DFT results

With DFT-r2SCAN, we obtain for TiTc in Pm-3m a modulus of rigidity of 72.8 GPa, a tensile modulus of 196 GPa, a negative ratio of transverse to axial strain of 0.35, a theoretical density of 8.20 g/cm^3, a modulus of hydrostatic compression of 217 GPa and an elastic anisotropy index Aᵁ of 0.66. Calculations on C8H10CdCl2N4 in Pc with r2SCAN+rVV10 yield a modulus of rigidity of 5.6 GPa, a tensile modulus of 14.9 GPa, a negative ratio of transverse to axial strain of 0.33, a theoretical density of 2.05 g/cm^3, a modulus of hydrostatic compression of 13.0 GPa and an elastic anisotropy index Aᵁ of 3.4. Calculations on MgPd2Sn in Fm-3m with DFT-r2SCAN yield a modulus of rigidity of 41.3 GPa, a tensile modulus of 112 GPa, a negative ratio of transverse to axial strain of 0.35, a theoretical density of 8.85 g/cm^3, a modulus of hydrostatic compression of 127 GPa and an elastic anisotropy index Aᵁ of 2.1. Calculations on tarbuttite (Zn2(PO4)(OH)) with DFT-r2SCAN yield a modulus of rigidity of 36.0 GPa, a tensile modulus of 93.6 GPa, a negative ratio of transverse to axial strain of 0.30, a theoretical density of 4.15 g/cm^3, a modulus of hydrostatic compression of 69.9 GPa and an elastic anisotropy index Aᵁ of 0.99. When it is measured, the density is 4.15 g/cm³ (tarbuttite, single crystal, colourless natural crystals). With DFT-r2SCAN, we obtain for Sc4Ni5Al in P4/mmm a modulus of rigidity of 50.0 GPa, a tensile modulus of 132 GPa, a negative ratio of transverse to axial strain of 0.32, a theoretical density of 5.60 g/cm^3, a modulus of hydrostatic compression of 124 GPa and an elastic anisotropy index Aᵁ of 0.21. Calculations on ScPtCuSn in F-43m with DFT-r2SCAN yield a modulus of rigidity of 26.9 GPa, a tensile modulus of 75.6 GPa, a negative ratio of transverse to axial strain of 0.41, a theoretical density of 10.3 g/cm^3, a modulus of hydrostatic compression of 137 GPa and an elastic anisotropy index Aᵁ of 14. With r2SCAN+U, we obtain for VWF6 in R-3 a modulus of rigidity of 21.1 GPa, a tensile modulus of 50.0 GPa, a negative ratio of transverse to axial strain of 0.19, a theoretical density of 5.32 g/cm^3, a modulus of hydrostatic compression of 22.5 GPa and an elastic anisotropy index Aᵁ of 5.3. Calculations on karrooite (MgTi2O5) with DFT-r2SCAN yield a modulus of rigidity of 79.3 GPa, a tensile modulus of 207 GPa, a negative ratio of transverse to axial strain of 0.31, a theoretical density of 3.66 g/cm^3, a modulus of hydrostatic compression of 176 GPa and an elastic anisotropy index Aᵁ of 0.25. Experiment gives it a Young's modulus of 250 GPa (298 K), a density of 3.58 g/cm³ and a bulk modulus of 167 GPa (single crystal, high-pressure single-crystal X-ray diffraction to 8 GPa). With DFT-r2SCAN, we obtain for Ti2V3Si4 in P2_1/c a modulus of rigidity of 121 GPa, a tensile modulus of 296 GPa, a negative ratio of transverse to axial strain of 0.23, a theoretical density of 4.86 g/cm^3, a modulus of hydrostatic compression of 180 GPa and an elastic anisotropy index Aᵁ of 0.10. Calculations on Sc4GaC2Bi in P-6m2 with DFT-r2SCAN yield a modulus of rigidity of 61.2 GPa, a tensile modulus of 152 GPa, a negative ratio of transverse to axial strain of 0.24, a theoretical density of 5.56 g/cm^3, a modulus of hydrostatic compression of 96.4 GPa and an elastic anisotropy index Aᵁ of 0.14. Calculations on CaSc2Te4 in Imma with r2SCAN+rVV10 yield a modulus of rigidity of 27.3 GPa, a tensile modulus of 67.1 GPa, a negative ratio of transverse to axial strain of 0.23, a theoretical density of 4.91 g/cm^3, a modulus of hydrostatic compression of 41.3 GPa and an elastic anisotropy index Aᵁ of 0.51. With DFT-r2SCAN, we obtain for Pb2As3O6Br in P21/m a modulus of rigidity of 13.4 GPa, a tensile modulus of 34.8 GPa, a negative ratio of transverse to axial strain of 0.30, a theoretical density of 5.87 g/cm^3, a modulus of hydrostatic compression of 24.8 GPa and an elastic anisotropy index Aᵁ of 2.3.